compound  symmetry  system  theory  remark  result  lab value
B20 GeRu  -  biaxially strained by +1.5% in the (001) plane  MACE-MPA-0+D3(BJ) (machine-learned potential)  -  lowest q = 0 optical phonon frequency ν$_{opt}$ (minus sign if imaginary) 119.2 1/cm  -
Co$_9$Si$_4$Y  I4/mcm  -  PBE  -  formation energy per atom -0.5 eV atom⁻¹  -
ordered Hf$_{0.25}$Ti$_{0.75}$O$_2$  Cmmm  uniaxial [010] strain of -0.75%  PET-OMat-S (machine-learned potential)  -  E(ε) − E(0) 0.788 meV/atom; tension-positive uniaxial stress -3.011 GPa  -
GeSi$_4$Sn  P3m1  uniaxial [1$\bar{1}$00] strain of -1.5%  GFN1-xTB (tight binding)  -  cell volume per atom 24 Å3/atom  -
Al$_3$N$_7$Sc$_2$Y$_2$  Cm  -  PBEsol  -  formation energy per atom -1.5 eV atom⁻¹  -
AgIn  P$\bar{6}$m2  -  RPBE  -  average DOS within approximately ±0.2 eV of the Fermi level 0.311 states/eV per atom; mean Fermi velocity ⟨v$_F$⟩ 11.23 10⁵ m/s  -
CoTi2O4  Fd-3m  on the lattice of CoCr2O4  optB88-vdW  -  total magnetic moment per atom 0.2 μB per atom  -
BiSSbTe$_2$  Cm  -  PET-OMAD-S (machine-learned potential)  -  polycrystalline shear modulus in the Voigt-Reuss-Hill approximation 17.88 GPa; VRH-averaged elastic modulus E 44.49 GPa; Poisson's ratio from the Hill-averaged bulk and shear moduli 0.244; speed of sound (longitudinal, polycrystalline) 2.772 km s⁻¹; polycrystalline transverse sound velocity 1.613 km s⁻¹; Debye characteristic temperature from elastic data 171.7 K  -
Si7C4Ge3  R3m  -1.5% biaxial strain in the (0001) plane  r²SCAN  -  average DOS within approximately ±0.4 eV of the Fermi level 0.226 states/eV per atom  -
ordered Ta$_{0.5}$Nb$_{0.5}$Co$_2$  R$\bar{3}$m  nonmagnetic calculation  r²SCAN  doubtful: it includes the strain energy of another functional's geometry  energy relative to the ferromagnetically initialized state 78.03 meV per Co atom  -
ordered W$_{0.8}$Mo$_{0.2}$  Fmmm  biaxially strained by -0.5% in the (100) plane  EAM (force field)  -  E(ε) − E(0) 1.380 meV/atom; half-trace of the in-plane stress tensor (compression negative) -2.804 GPa  -
GeLaSi  I$\bar{4}$m2  -  r²SCAN+SOC  -  calculated band gap E$_g$ 0.0 eV  -
Hf$_4$MoSi$_8$W$_3$  Pm  -  LDA  -  calculated band gap E$_g$ 0.0 eV  -
FeLaO$_3$  Pnma  biaxially strained by +1.5% in the (010) plane  PET-OMat-S (machine-learned potential)  -  cell volume per atom 13 Å3/atom  unstrained FeLaO3 (Pnma): volume = 12.10 Å³/atom (50 K, diffraction)
Mg4SSe3  Pm  -  PET-MAD-S 1.6+D3(BJ) (machine-learned potential)  -  formation energy per atom -1.5 eV atom⁻¹  -
Al$_2$AsGaP$_2$  Cm  -  SevenNet-0 (machine-learned potential)  -  compression modulus 77 GPa  -